Simulation summary

crystal; space group; theory; remark; result; observed
M-type lutetium tantalate; C2/c, monoclinic; r2SCAN; without LO-TO splitting; highest phonon wavenumber at q = 0 (without LO–TO splitting) 824 cm^-1; -
Ge(iPr)Cl2(N(C(C)C)C(C)CF), 400 °C; -; PBE-D3; -; "energy of reaction on the oxide -0.51 eV; common logarithm of the selectivity for the oxide surface 1.24; log10 hole-coating exposure (Pa·s) 3.21"; -
titanium arsenide (TiAs); P63/mmc, hexagonal; r2SCAN; -; net magnetization 0.00 μB per atom; -
demicheleite-(Cl) (BiSCl); Pnma; r2SCAN+rVV10; -; calculated energy band gap 2.13 eV; band gap = 1.89 eV (experimental value quoted from Springer Materials)
CaBiHgO3; P-3m1, trigonal; r2SCAN+rVV10; -; "density ρ 7.97 g/cm^3; decomposition energy (negative if stable) 161 meV atom⁻¹; cohesive energy 3.95 eV/atom"; -
LaThN2; R-3m, rhombohedral; r2SCAN; -; net magnetization 0.00 μB per atom; -
+2 charge state of defect configuration 312794 in 4H-SiC (3 O added, 1 C removed); -; PBEsol; -; E − E_initial -0.74 eV; -
calcium azide (Ca(N3)2); Fddd, orthorhombic; HSE06; -; net magnetization 0.00 μB per atom; -
boron phosphide (BP); P63mc, hexagonal; r2SCAN; -; E_f -0.48 eV/atom; BP (cubic, F-43m): formation enthalpy = -115.5 kJ/mol (298 K)
LaLuCu4; P6/mmm; r2SCAN; -; average volume per atom 18.8 Å^3/atom; -
TiCuGa2; P4/mmm; PBE; -; net magnetization 0.00 μB per atom; -
K2SiH3Br; R3m; PBE; -; "density ρ 1.84 g/cm^3; decomposition energy (negative if stable) 16 meV atom⁻¹; cohesive energy 2.66 eV/atom"; -